First-principles data

triclinic PtTeSe4 (space group P-1, no. 2), nanosheet, 3 layers by HSE06+D3(BJ) => calculated direct band gap 0.835 eV
orthorhombic FeCoNi4 (space group Pmm2, no. 25) by PBEsol => formation energy per atom -0.03 eV atom⁻¹
ZnRhF6 (space group R-3), (10-10) surface, 7.2 Å film by PBEsol => surface energy σ 0.72 J/m2
ordered MoS0.5SeTe0.5, Br substitutional on S (Br_{S}) in a sheet, 25% Br by r2SCAN+D3(BJ)-ATM (remark: doubtful) => ionization energy 3.90 eV
tetragonal Ag4SnSb(110) (space group P4/mmm, no. 123), 7.8 Å film by r²SCAN => surface energy σ 0.41 J/m2
tetragonal LaSc2O4 (space group I41/amd, no. 141), In substitutional on Sc (In_{Sc}), 1 in 8 by PBEsol => ΔE_sub 2.40 eV
Ti5O2 (space group C2/c) by r²SCAN => formation energy per atom -1.72 eV atom⁻¹
TiRh5Zn2 (space group I4/mmm), (100) surface, 5.9 Å film by HSE06 (remark: doubtful: it includes the strain energy of another functional's geometry) => surface energy σ 2.27 J/m2
wurtzite cadmium selenide by HSE06 => calculated maximum gap around the Fermi energy 1.573 eV, calculated ε(lowest unoccupied) − ε(highest occupied) 1.573 eV [lab value: band gap = 1.74 eV (300 K)]
TiV2Mo, (110) slab, about 9 Å thick by PBEsol => calculated energy band gap 0.00 eV
Sc4SeS3 (space group Cmmm) by r²SCAN => average DOS within approximately ±0.4 eV of the Fermi level 0.480 states/eV per atom
TaW2SnS8, nanosheet by PBEsol => average DOS within approximately ±0.4 eV of the Fermi level 0.301 states/eV per atom
Sc2HfPd3Ge3 (space group Amm2) by optPBE-vdW => average DOS within approximately ±0.2 eV of the Fermi level 0.630 states/eV per atom
monoclinic Sn4AsTe2S (space group P2/m, no. 10), neutral S-on-Te antisite (S_{Te}) (site 1 of 2), 32-atom cell, from the pure elements by PET-OMAD-S (machine-learned potential) => E_f -0.15 eV
tetragonal La5Ag4Al (space group P4/mmm, no. 123), Tl substitutional on Al (Tl_{Al}), 1 in 4 by r²SCAN => cell parameter a 3.798 Å, c 19.35 Å, avg. dopant–NN distance (8 neighbors) 3.393 Å, change in average atomic volume 0.652 %
orthorhombic Ca3Pd2Au(010) (space group Cmmm, no. 65), 22.2 Å film by PBEsol => surface energy σ 0.81 J/m2
tetragonal RuCuAl3(110) (space group I4mm, no. 107), 6.6 Å film by r²SCAN => E_vac − EF 4.60 eV
orthorhombic Mg8Pd2Sn3 (space group Cmmm, no. 65) by PET-OMat-S (machine-learned potential) (remark: without LO-TO splitting) => highest optical phonon frequency at Γ 305 cm⁻¹
Rb2TcBr2I4 (space group C2/m) by r2SCAN+SOC => average DOS within approximately ±0.2 eV of the Fermi level 1.174 states/eV per atom
trigonal ordered Mg0.5Hg0.5Te(11-20) (space group P3m1, no. 156), 9.2 Å film by TM => electron affinity 3.80 eV
InVO4 (space group I41/a) by SCAN => volume per atom 10.9 Å^3/atom [lab value: InVO4 (Cmcm): volume = 13.53 Å³/atom (diffraction)]
cubic ZrV3Ni8Ga4 (space group Pm-3m, no. 221) by PBEsol => volume per atom 12.3 Å^3/atom
monoclinic ordered GaP0.75As0.25 (space group Cc, no. 9) by TPSSh => calculated maximum gap around the Fermi energy 1.831 eV, calculated ε(lowest unoccupied) − ε(highest occupied) 1.831 eV [lab value: GaP0.75As0.25 (alloy, F-43m): band gap = 2.12 eV (300 K, indirect, single-crystal epitaxial film, optical measurement)]
rhombohedral Li4BaBi2 (space group R-3m, no. 166) by HSE06 => calculated direct band gap 1.200 eV, directionally averaged hole effective mass (harmonic mean) 0.231 m_e